Calculated properties

IrCu$_7$ (P4/mmm), -1.5% uniaxial strain along [110] by SevenNet-l3i5 (machine-learned potential) → strain energy 1.199 meV per atom, uniaxial stress σ (positive in tension) -2.162 GPa
Hf$_2$TiNbN$_4$ (Pmmm) by rev-vdW-DF2 → electronic DOS in a window of about ±0.2 eV centered on the Fermi energy 0.388 states/eV per atom
WSnSe$_4$ (P-6m2), -2.4% biaxial strain in the (0001) plane by LDA → electronic DOS in a window of about ±0.2 eV centered on the Fermi energy 0.403 states/eV per atom, avg. in-plane stress (+ = tension) -0.841 GPa
Ta$_2$Ru$_3$Co$_3$ (Pmmm), +2.25% shear strain between [010] and [100] by r2SCAN+rVV10 → electronic DOS in a window of about ±0.2 eV centered on the Fermi energy 0.973 states/eV per atom
ordered CoGe$_{0.25}$Si$_{0.75}$ (R3) by GFN1-xTB (tight binding) → lowest zone-center optical phonon frequency (negative if imaginary) 144.5 cm⁻¹
3R-CuRhO$_2$, -1.5% biaxial strain in the (0001) plane by GGA-PBEsol → volume 11 Å³/atom; vs measured: unstrained CuRhO2 (R-3m): volume 11.71 Å³/atom (diffraction)
TaNbVN$_3$ (P3m1), +1.5% uniaxial strain along [0001] by r²SCAN (remark: doubtful) → electronic DOS in a window of about ±0.2 eV centered on the Fermi energy 0.072 states/eV per atom
Ruddlesden-Popper Sr$_2$ZrO$_4$ (I4/mmm), at 4 GPa by GGA-PBEsol → volume 15 Å³/atom
NbMoS$_3$Se (P3m1) by LDA → electronic DOS in a window of about ±0.2 eV centered on the Fermi energy 0.467 states/eV per atom
CdHgSSe (R3m), -0.5% uniaxial strain along [0001] by GGA-PBE → strain energy 0.139 meV per atom, uniaxial stress σ (positive in tension) -0.291 GPa
In$_3$PSb$_2$ (I4/mmm), +1.6% uniaxial strain along [100] by GGA-PBE → calculated electronic band gap 0.0 eV
SrPbZr$_2$O$_6$ (Pmm2) by r2SCAN+rVV10 (remark: doubtful) → reciprocal of the direction-averaged inverse hole effective mass 1.867 m₀